DFT results

Rb3AuO2 (R-3c), neutral Rb vacancy, 24-atom cell, from the pure elements by GGA-PBE → formation energy 1.33 eV
Ga3Sc2AlP6 (P31m) by HSEsol → calculated bandgap energy 2.19 eV
smithsonite (ZnCO3) (R-3c) by r²SCAN → ω_max(Γ) of the simulation cell 1417 1/cm
CdI2-type MgI2 (P-3m1) by HSE06@PBE → calculated minimum direct band gap 4.717 eV
rhombohedral Al5P4As (R3m) by GGA-PBE → minimum optical phonon frequency ω_min at the Γ point (imaginary modes negative) 62.91 1/cm
(11-20) trigonal CoAgAl surface (P3m1), 4.2 Å film by EAM (force field) → surface energy 1.38 J m⁻²
(001) monoclinic PtPdTe4 surface (P21/c), 6.6 Å film by GGA-PBEsol → E_vac − E_VBM 4.85 eV
tetragonal La4InSnGe4 (P4/m) by r²SCAN+SOC → density of states N(E) averaged over approximately EF ± 0.4 eV 0.440 states/eV per atom
rhombohedral TaSeTe (R3m), Bi_Se center, 25% Bi by LDA → density of states N(E) averaged over approximately EF ± 0.4 eV 0.703 states/eV per atom
hexagonal TaNb4N5 (P-6m2), neutral V_N center (site 2 of 3), 40-atom cell, from the pure elements by GGA-PBE → formation energy 4.40 eV
(11-20) rhombohedral Mg2Zn3S3Se2 surface (R3m), 3.9 Å film by GGA-PBEsol → surface energy 0.39 J m⁻²
hexagonal LiHg3 (P63/mmc), under +1.2% of biaxial strain in the (0001) plane by r²SCAN → density of states N(E) averaged over approximately EF ± 0.4 eV 0.270 states/eV per atom
trigonal W2S3Te (P3m1), As_S center (site 3 of 3), 1 in 12 by rev-vdW-DF2 → substitution energy E_sub 1.78 eV
(110) tetragonal NbWC2 surface (P4/mmm), 4.4 Å film by PET-MAD-S 1.6 (machine-learned potential) → surface energy 1.24 J m⁻²
trigonal ZrWS2Se2 (P3m1), Cl_S center (next to 3 Zr), 25% Cl by PBE+D3(BJ) → cell parameter a 3.374 Å, unit-cell edge length c 12.48 Å, ⟨d⟩ from the doped site to its 3 NNs 2.611 Å, ΔV/V (per-atom volumes) -0.114 %
(001) monoclinic ZrTiO4 surface (P2/c), 12.7 Å film by HSE → calculated minimum direct band gap 3.811 eV [experimental value: bulk ZrTiO4 (alloy, Pbcn): band gap 3.65 eV (diffuse reflectance at room temperature)]